DFT results

Calculations on NaCl-type sodium iodide with r²SCAN0 yield a C33 of 35.0 GPa, a C44 of 8.2 GPa and a C66 of 8.2 GPa. In the lab, it shows a C44 of 7.33 GPa (300 K). With PET-OMat (a learned potential that was trained on PBE), at its own relaxed structure and not DFT's, we obtain for Y5Si3 in P63/mcm an E_f of -0.72 eV per atom. Calculations on zincblende cuprous chloride with B3LYP yield a unit-cell parameter a of 5.545 Å. Experiment gives it a = 5.41 Å (zincblende (B3), 298 K). Calculations on rhombohedral Na2SrGeS4 in R3c, no. 161 (single point on the r2SCAN geometry) with TASK yield a calculated direct gap Eg^dir of 4.02 eV. When it is measured, the optical gap is 3.8 eV (at an unstated temperature, from the absorption edge). Calculations on monoclinic tricalcium tungstate in P2_1/c, no. 14 with HSE06 yield a calculated VBM–CBM gap of 4.75 eV. As measured, Ca3WO6 (P21/c) has a band gap of 3.6 eV (powder, diffuse reflectance). With revPBE, we obtain for B2 LuIr in Pm-3m a unit-cell parameter a of 3.379 Å. When LuIr (Pm-3m) is measured, a = 3.33 Å (CsCl type). Calculations on chalcopyrite CuGaTe2 in I-42d with PBE+D3 yield an E_f of -0.20 eV per atom. In experiments on it, the formation enthalpy is -168.2 kJ/mol. With QSGW, we obtain for demicheleite-(I) (BiSI) in Pnma (on the r2SCAN+rVV10 structure) a calculated VBM–CBM gap of 3.00 eV. When it is measured, the optical gap is 1.64 eV (optical absorption). Calculations on δ-CsPbI3 in Pnma with vdW-DF3-opt2 yield a V/N of 44.0 Å³ per atom. Experimentally, it has a volume of 44.51 Å³/atom (295 K, diffraction). With CAM-B3LYP, we obtain for monoclinic Na2ZnGe2S6 in Cc, no. 9 (single point on the r2SCAN geometry) a calculated VBM–CBM gap of 6.27 eV. Measurements on it find a band gap of 3.25 eV. Calculations on NaCl-type yttrium monosulfide with revTPSS yield a P-wave velocity of 5.78 km/s, a transverse elastic wave velocity of 3.11 km/s and a TD of 348 K. Measurements on it find a longitudinal speed of sound of 5794 m/s (NaCl type, polycrystal), a transverse speed of sound of 3.18 km/s (from the elastic constants, on a single crystal) and a Debye temperature of 387 K (NaCl structure, from elastic constants, from measured elastic constants). Calculations on corundum-type titanium sesquioxide in R-3c, no. 167 with HSEsol (remark: in its own antiferromagnetic order) yield a magnetic moment per atom of 0.00 Bohr magnetons per atom.